Computed values

We ran DFT-r2SCAN on cubic LaAl6 (Pm-3m) and found that its volume is 31.3 Å³ per atom.
We ran DFT (LDA) on trigonal ScGe2InTe5 (P3m1) and found that its volume is 26.9 Å³ per atom.
We ran rev-vdW-DF2 on trigonal Ti2SSe2Te (P3m1) (+1.5% biaxial strain in the (0001) plane) and found that its volume is 23.1 Å³ per atom.
When tetragonal EuZn2Sn2 (P4/nmm) is calculated with PBE+U, the volume is 24.9 Å³ per atom.
We ran PET-MAD-S 1.6+D3(BJ) (machine-learned potential) on tetragonal zinc selenide (P4/nmm) (+3% biaxial strain in the (001) plane) and found that its volume is 22.3 Å³ per atom. When unstrained ZnSe (F-43m) is measured, the volume is 22.55 Å³/atom (diffraction).
We ran EAM (force field) on TiCo2Ni (P4/mmm) and found that its volume is 12.5 Å³ per atom.
When ScGaAl6N8 (C2/m) is calculated with DFT-PBEsol, the volume is 8.9 Å³ per atom.
When rhombohedral Na2Cl3 (R-3c) is calculated with DFT-PBEsol, the volume is 23.7 Å³ per atom.
We ran MACE-MPA-0+D3(BJ) (machine-learned potential) on hexagonal cadmium sulfide (P63/mmc) (+2% uniaxial strain along [11-20]) and found that its volume is 20.2 Å³ per atom. When unstrained CdS (F-43m) is measured, the volume is 24.81 Å³/atom (diffraction).
When trigonal GeSi7C8 (P3m1) is calculated with PET-MAD-S 1.6 (machine-learned potential), the volume is 10.6 Å³ per atom.
We ran PET-OMAD-S (machine-learned potential) on cubic vanadium (Im-3m) (at 10 GPa) and found that its volume is 12.2 Å³ per atom. As measured, V (Im-3m) at ambient pressure has a volume of 13.78 Å³/atom (diffraction).
When cubic barium zirconate is calculated with DFT-PBEsol, the volume is 14.6 Å³ per atom. In experiments on it, the volume is 14.73 Å³/atom (diffraction).
When In2NBr (R3m) is calculated with MACE-MPA-0 (machine-learned potential), the volume is 25.2 Å³ per atom.
We ran MACE-MPA-0 (machine-learned potential) on HfVTi2O8 (P422) and found that its volume is 10.1 Å³ per atom.
We ran DFT-PBEsol on LiFePO4 (Fdd2) and found that its volume is 10.2 Å³ per atom. As measured, LiFePO4 (Pnma) has a volume of 10.39 Å³/atom (293 K, diffraction).
We ran DFT-r2SCAN on monoclinic Y2Sc3N5 (C2/m) and found that its volume is 12.8 Å³ per atom.
We ran DFT-PBE on rhombohedral Zr4S7Se (R3m) and found that its volume is 24.4 Å³ per atom.
When monoclinic Mg4SSe3 (Pm) (-2.4% uniaxial strain along [001]) is calculated with vdW-DF-cx, the volume is 25.9 Å³ per atom.
We ran MACE-MPA-0 (machine-learned potential) on rhombohedral InSc2AlS6 (R3) and found that its volume is 20.6 Å³ per atom.
When tetragonal silica (I41/amd) (at 1.5 GPa) is calculated with BKS (force field), the volume is 8.2 Å³ per atom. When SiO2 (P3221) at ambient pressure is measured, the volume is 12.58 Å³/atom (298 K, diffraction).
When NaEuCd2 (P4/mmm) is calculated with SevenNet-l3i5 (machine-learned potential), the volume is 30.0 Å³ per atom.
When Cu2In2S3Se (C2) (+1% uniaxial strain along [010]) is calculated with DFT-r2SCAN, the volume is 22.0 Å³ per atom.
We ran PET-OMAD-S+D3(BJ) (machine-learned potential) on orthorhombic Al2B4N3P3 (Amm2) and found that its volume is 12.5 Å³ per atom.
We ran DFT-PBE on AlTaO4 (Cmc21) and found that its volume is 12.3 Å³ per atom. As measured, AlTaO4 (C2/m) has a volume of 11.73 Å³/atom (diffraction).